r2SCAN run on WSbI [P-6m2], under an applied pressure of 3 GPa finished: density of states N(E) averaged over approximately EF ± 0.2 eV = 0.846 states/eV per atom
vdW-DF2 run on CsCl-type GaNi, ε_biax = -2% in the (110) plane finished: density of states N(E) averaged over approximately EF ± 0.2 eV = 0.525 states/eV per atom, ⟨vF⟩ = 6.087 10⁵ m/s, elastic strain energy = 5.295 meV per atom, avg. in-plane stress (+ = tension) = -2.446 GPa
PBE run on TaWN2 [Pmm2] finished: density of states N(E) averaged over approximately EF ± 0.2 eV = 0.403 states/eV per atom, ⟨vF⟩ = 4.937 10⁵ m/s
optB88-vdW run on GeScInSe4 [I-4m2] (remark: doubtful) finished: density of states N(E) averaged over approximately EF ± 0.2 eV = 0.223 states/eV per atom
rSCAN run on B2 PdAl [Pm-3m], at 20 GPa finished: density of states N(E) averaged over approximately EF ± 0.2 eV = 0.281 states/eV per atom, ⟨vF⟩ = 10.71 10⁵ m/s
PBEsol run on PdCo3 [C2/m], FM finished: density of states N(E) averaged over approximately EF ± 0.2 eV = 0.985 states/eV per atom, ⟨vF⟩ = 3.072 10⁵ m/s, spin polarization ratio near the Fermi energy = -71.32 %, maximum spin magnetic moment on a single atom = 1.781 μ_B
rSCAN run on MoVN2 [P-3m1], +3% strain applied along the [0001] axis finished: density of states N(E) averaged over approximately EF ± 0.2 eV = 0.492 states/eV per atom, ⟨vF⟩ = 4.912 10⁵ m/s
PBE run on Cs2NaMnF6 [Fm-3m] finished: density of states N(E) averaged over approximately EF ± 0.2 eV = 0.495 states/eV per atom, spin polarization ratio near the Fermi energy = 100 %, maximum spin magnetic moment on a single atom = 3.655 μ_B
LDA run on TiSi [Cmmm], +0.8% strain applied along the [001] axis finished: density of states N(E) averaged over approximately EF ± 0.2 eV = 0.541 states/eV per atom, elastic strain energy = 0.482 meV per atom, uniaxial stress (tension positive) = 1.453 GPa
PBE+D3(BJ) run on Hg2Sb2Te5 [P-3m1], ε_biax = +2% in the (0001) plane (remark: doubtful) finished: density of states N(E) averaged over approximately EF ± 0.2 eV = 0.235 states/eV per atom, elastic strain energy = 3.951 meV per atom
LDA run on NbZrSr2O6 [I4/m], ε_biax = -1.2% in the (100) plane finished: density of states N(E) averaged over approximately EF ± 0.2 eV = 0.218 states/eV per atom, elastic strain energy = 4.126 meV per atom, avg. in-plane stress (+ = tension) = -4.331 GPa
MS2 run on AgTe [F-43m] finished: density of states N(E) averaged over approximately EF ± 0.2 eV = 0.788 states/eV per atom, ⟨vF⟩ = 6.153 10⁵ m/s
PBEsol run on Be2Ge [Fm-3m], ε_biax = +2.25% in the (110) plane finished: density of states N(E) averaged over approximately EF ± 0.2 eV = 0.101 states/eV per atom, elastic strain energy = 8.297 meV per atom, avg. in-plane stress (+ = tension) = 4.647 GPa
PBE run on InSb [Pmmn], -3% strain applied along the [010] axis finished: density of states N(E) averaged over approximately EF ± 0.2 eV = 0.409 states/eV per atom, uniaxial stress (tension positive) = -0.143 GPa
PBE run on BiSn2Ni3Cu [Cm], -1% strain applied along the [001] axis finished: density of states N(E) averaged over approximately EF ± 0.2 eV = 0.567 states/eV per atom, elastic strain energy = 0.248 meV per atom, uniaxial stress (tension positive) = -0.576 GPa
LAK run on NbCrC [P4/nmm] finished: density of states N(E) averaged over approximately EF ± 0.2 eV = 0.520 states/eV per atom
PBE run on TaS2, 2D sheet finished: density of states N(E) averaged over approximately EF ± 0.2 eV = 0.757 states/eV per atom, average in-plane Young's modulus of the sheet = 103.3 N/m
WC run on Sn2CGe [Pmm2] (remark: doubtful) finished: density of states N(E) averaged over approximately EF ± 0.2 eV = 0.317 states/eV per atom, ⟨vF⟩ = 7.148 10⁵ m/s
r2SCAN run on cubic FeBaO3, ε_biax = -1% in the (001) plane finished: density of states N(E) averaged over approximately EF ± 0.2 eV = 0.154 states/eV per atom, spin polarization ratio near the Fermi energy = 33.01 %, maximum spin magnetic moment on a single atom = 3.370 μ_B
r2SCAN run on D023 Al3Hf [I4/mmm] finished: density of states N(E) averaged over approximately EF ± 0.2 eV = 0.272 states/eV per atom, melting point = 1790 K; vs experimental value: melting point 1863 K (assessed phase diagram)
LDA run on Cd2TaScAs2 [F222] finished: density of states N(E) averaged over approximately EF ± 0.2 eV = 0.748 states/eV per atom
GFN1-xTB (tight binding) run on Ge7Sn [Cm] finished: density of states N(E) averaged over approximately EF ± 0.2 eV = 0.024 states/eV per atom
PBEsol run on GaMn3N [Pm-3m], ε_biax = +1% in the (001) plane finished: density of states N(E) averaged over approximately EF ± 0.2 eV = 0.734 states/eV per atom, spin polarization ratio near the Fermi energy = -30.02 %, maximum spin magnetic moment on a single atom = 1.003 μ_B; vs experimental value: unstrained GaMn3N (cubic, Pm-3m): ordered moment 2.34 μB (for Mn, 4.2 K)
PBE run on TiHf2N3 [P-3m1], ε_biax = -1.5% in the (0001) plane finished: density of states N(E) averaged over approximately EF ± 0.2 eV = 0.333 states/eV per atom